Simulation summary

Crystal  Space group  Case  Theory  Result  measured
PbHfCSn  P3m1, No. 156  -  rev-vdW-DF2  volume 23 Å³/atom  -
wurtzite aluminum phosphide  P6$_{3}$mc, No. 186  -  vdW-DF-C09  elastic Debye temperature 518.2 K  AlP (F-43m): Debye temperature = 687 K (300 K)
BiSbI$_{6}$  -  isolated sheet, -0.8% biaxial strain in its plane  HSE  ionization potential 6.6 eV  -
lead  Fm$\bar{3}$m, No. 225  -  GGA-PBE  volume 32 Å³/atom  volume = 30.33 Å³/atom (diffraction)
ordered Cs$_{0.5}$Na$_{0.5}$F  R$\bar{3}$m, No. 166  +0.5% biaxial strain in the (0001) plane  GGA-PBE  lowest optical phonon at the zone centre (negative if imaginary) 68.10 cm⁻¹; mean electronic relative permittivity 2.229; long-wavelength refractive index (mean over directions) 1.493; birefringence (extraordinary less ordinary index) -0.024  -
ZrSi$_{5}$C$_{3}$Ge$_{3}$  P3m1, No. 156  -  PET-OMAD-S (machine-learned potential)  lowest optical phonon at the zone centre (negative if imaginary) -33.34 cm⁻¹  -
Hf$_{4}$C$_{3}$N  Pm$\bar{3}$m, No. 221  -  r²SCAN  volume 12 Å³/atom  -
TaW$_{2}$Mo$_{2}$C$_{5}$  P$\bar{6}$m2, No. 187  -  r²SCAN  density of states within about 0.4 eV of the Fermi level 0.283 states/eV per atom; energy relative to the P3m1 order with 7% unlike pairs 0.094 meV/atom  -